crystal, symmetry, case, expt., method, remark, result
HgGeO3, R32, at 6 GPa, -, DFT-PBEsol, -, change in cell volume -3.348 %
monoclinic FeMnNi₄Pt₂, C2/m, +1.5% uniaxial strain along [001], -, DFT-PBE, -, distance from iron to the furthest atom in its first coordination sphere 2.658 Å; average lateral strain -0.417 %
trigonal MnPtTe₂, P3̄m1, -1.5% uniaxial strain along [11-20], -, DFT-PBE, -, a-axis length 4.363 Å; c lattice constant 5.540 Å; density 9.410 g cm⁻³; mean nearest-neighbour distance 2.784 Å; smallest first-neighbour distance of manganese 2.770 Å; distance from manganese to the furthest atom in its first coordination sphere 2.843 Å
trigonal ordered CuGa₀.₅Al₀.₅O₂, P3̄m1, -, -, DFT-r2SCAN, without LO-TO splitting, maximum zone-center phonon frequency (no LO-TO splitting) 794 cm^-1
tetragonal Br₂Te, P4₂/mnm, on the lattice of TeI2, -, r2SCAN+D3(BJ), -, theoretical E_gap 0.53 eV
Cu2O, Pn-3m, +2.4% biaxial strain in the (001) plane, "unstrained Cu2O (cuprite, Pn-3m): band gap 2.17 eV", GW (G₀W₀@PBE), -, theoretical minimum direct energy gap 0.884 eV
zinc-blende CSi, -, -, volume 10.35 Å³/atom (diffraction), DFT-PBE, -, atomic volume 10.6 Å³ per atom
TiN, Fm-3m, on the lattice of ZrN, "unstrained TiN (B1, Fm-3m): Debye temperature 636 K (calorimetric, computed per mole of metal atoms, not per mole of all atoms, low-temperature specific heat); unstrained TiN (cubic, Fm-3m): Poisson's ratio 0.19", AM05, -, C44 126.1 GPa; VRH Poisson's ratio 0.130; longitudinal wave speed cL in a polycrystal 6.850 km s⁻¹; shear sound speed (polycrystalline) 4.467 km s⁻¹; Debye temperature from elastic constants 640.9 K
monoclinic Li₃Nb₂O₉Ta, Cm, -, -, MACE-MPA-0+D3(BJ) (machine-learned potential), -, B0 141 GPa
Si, I-43m, at 2 GPa, "Si (Fd-3m) at ambient pressure: volume 20.02 Å³/atom (300 K, diffraction)", PET-OMAD-S (machine-learned potential), -, atomic volume 21.5 Å³ per atom
Ga2AlP3, P63mc, -, -, RPBE+D3, -, theoretical E_gap 1.54 eV
tetragonal Ba₂HfO₆Pb, P4/mmm, -, -, DFT-PBE, -, density 8.081 g cm⁻³; mean nearest-neighbour distance 2.283 Å; a-axis length 6.029 Å; c lattice constant 4.276 Å; avg. NN distance at the Hf site (5 neighbors) 2.090 Å
rhombohedral ordered Ga₀.₅Al₀.₅N, R3m, +1% biaxial strain in the (11-20) plane, -, DFT-PBEsol, without LO-TO splitting, maximum zone-center phonon frequency (no LO-TO splitting) 688 cm^-1
VCrB7C, Pm, +1.5% biaxial strain in the (001) plane, -, DFT-PBE, -, theoretical E_gap 0.00 eV
CaCH2O3Cl, C2/m, "+2% biaxial strain in the (001) plane, other dimensions held", -, DFT-r2SCAN, -, strain energy per atom 3.669 meV/atom; mean in-plane normal stress in the tension-positive convention 2.913 GPa
monoclinic CoMgO₂, Cm, -, -, DFT-r2SCAN, -, magnetization M 0.00 μ_B/atom